cubic Rb₂NaAlCl₆ (Fm-3m) by GW (G0W0 from HSE06) => theoretical band gap 7.6 eV
monoclinic Ag₂Au₂SnPbO₄ (C2), (001)-plane biaxial strain: +1%, cell clamped out of plane by HSE06 => theoretical band gap 1.6 eV
tetragonal BaNaN (I4mm) by HSE06 => formation energy from the elements 0.4 eV atom⁻¹
Ta2CuRuNi2Ga2 (C222) by r2SCAN (remark: without LO-TO splitting) => maximum zone-center phonon frequency (no LO-TO splitting) 248 cm⁻¹
MgCd2ZnS4 (P-42m) by LDA => formation energy from the elements -0.9 eV atom⁻¹
tetragonal NbVF₆ (I4/mmm), uniaxially strained by +0.5% along [110] by CHGNet 0.3.0 (machine-learned potential) => volume per atom 17 Å3/atom
t-Se by PBEsol on HSE06 bands+SOC (remark: doubtful) => mean mobility of electrons over crystal directions at 300 K 292.8 cm²/Vs, μn (⊥ c, T = 300 K) 191.4 cm²/Vs, μe along c at 300 K 495.4 cm²/Vs, Tr(μh)/3 at T = 300 K 48.38 cm²/Vs, hole mobility perpendicular to the c axis at 300 K 28.80 cm²/Vs, hole drift mobility μp (∥ c, T = 300 K) 87.54 cm²/Vs; vs measured: electron mobility = 2 cm²/(V s) (293 K), hole mobility = 0.15 cm²/(V s) (trigonal, single crystal, 1e+14 carriers per cm³, 298 K, Hall mobility, approximate, thermally activated mobility, not lattice-limited, Hall effect and conductivity), hole mobility = 28 cm²/(V s) (single crystal, along c, 300 K, magnetoconductivity up to 30 kG)
cubic Pt₆Ag₂B (Fm-3m) by PET-MAD-S 1.6 (machine-learned potential) => compression modulus 185 GPa